Within hybrid DFT (HSE06), SrAgAsO4 in Cmcm is found to have an E_form of -1.71 eV/atom. A V(Ca)[0] center in CaRh3Zn2 in P6/mmm was studied in DFT (PBEsol), where its M_tot(with vacancy) − M_tot(pristine) equals 0.00 Bohr magnetons. Hf4CN2 in C2/m was studied in DFT (r2SCAN), where its density equals 13.19 g/cm^3, its E_compound − E_competing phases equals 102 meV atom⁻¹, its E_coh equals 7.47 eV/atom and its density of states at the Fermi level equals 0.25 per eV per atom. Within hybrid DFT (HSE06), Ga24NbB7N32 in P1 is found to have an E_form of -0.51 eV/atom. The (0 0 1) facet of CuGa3As2Te2 in P-4m2 was studied in r2SCAN+rVV10, where its E_vac − E_VBM equals 5.37 eV. Within RPBE, the (001) surface of LaNiO2 in P4/mmm is found to have a DFT (RPBE) adsorption energy for H* of -0.17 eV, a CO adsorption energy (RPBE) of -0.78 eV and a relative adsorption energy Ead(H) − Ead(CO) at the RPBE level of 0.60 eV. LiMg2AlTeSe3 in P-3m1 was studied in r2SCAN+rVV10, where its E_form equals -1.21 eV/atom. The (010) surface of CaLu2Rh2GeSi2 in Cmcm was studied in DFT (r2SCAN), where its work function equals 3.16 eV. Within r2SCAN+rVV10, the (01-13) facet of Sr3MgCdSb2Te2 in P3m1 is found to have a surface energy per unit area of 0.57 J m-2. Within DFT (r2SCAN), the (01-12) surface of alpha-quartz-type GaAsO4 in P3121 is found to have an E_vac − E_VBM of 8.21 eV. Within DFT (r2SCAN), marcasite-type RuSb2 is found to have a net magnetization of 0.00 μB/atom. Within DFT (r2SCAN), CeHfSi2O8 in I-4m2 is found to have a compression modulus of 201 GPa. Sr3N8 in P4/mmm was studied in r2SCAN+rVV10, where its net magnetization equals 0.00 μB/atom. Within r2SCAN+U, Sc11V4O25 in P1 is found to have a shear modulus of 82 GPa and a Young's modulus of 215 GPa. Within DFT (r2SCAN), a V(W)[0] center in Ta2NbW6Os in P4/mmm (under tungsten-rich conditions) is found to have a formation energy of 3.10 eV. The (0001) facet of Ta3Pt3WSe6S8 in P312 was studied in RPBE, where its DFT (RPBE) adsorption energy for C* equals 4.62 eV, its CH3 adsorption energy (RPBE) equals 0.85 eV and its relative adsorption energy Ead(C) − Ead(CH3) at the RPBE level equals 3.77 eV. The (02-21) surface of HoScReOs3 in R3m was studied in DFT (r2SCAN), where its surface energy per unit area equals 2.56 J m-2. melonite (NiTe2) was studied in DFT (r2SCAN), where its atomic volume equals 23.4 Å³ per atom. In experiments on NiTe2 (P-3m1), the volume is 22.94 Å³/atom (diffraction). orthorhombic perovskite SrTcO3 in Pnma was studied in hybrid DFT (HSE06), where its theoretical band gap Eg equals 2.68 eV. Within RPA on RPBE's orbitals, for r2SCAN's lowest face, Ca2Cu2Ga in Immm is found to have a γ_RPA of 0.85 J m-2. The (001) surface of Sc4InN5 in I4/m was studied in DFT (r2SCAN), where its surface energy per unit area equals 1.26 J m-2. ErOF in R-3m was studied in DFT (r2SCAN), where its atomic volume equals 12.6 Å³ per atom. Ca3Al2P4 in C2/c was studied in DFT (r2SCAN), where its atomic volume equals 22.2 Å³ per atom. The (1 0 -1) facet of GaSbO4 in P21/c was studied in DFT (r2SCAN), where its surface energy per unit area equals 1.30 J m-2.